Computed values

[r²SCAN] Ir2 Pd1 Zr1 (P4/mmm): heat of formation = -0.73 eV atom⁻¹
[HSE] Be1 Mn3 O6 (R3): heat of formation = -1.93 eV atom⁻¹
[LDA] Ge1 Mn1 Rh1 Ti1 (F-43m): heat of formation = -0.63 eV atom⁻¹
[r²SCAN] yttrium tantalate (YTaO4) (Cmc21): heat of formation = -3.51 eV atom⁻¹ [measured: YTaO4 (M' monoclinic, P2/c): formation enthalpy = -2067 kJ/mol (powder, 298 K, oxide melt solution calorimetry with literature oxide enthalpies)]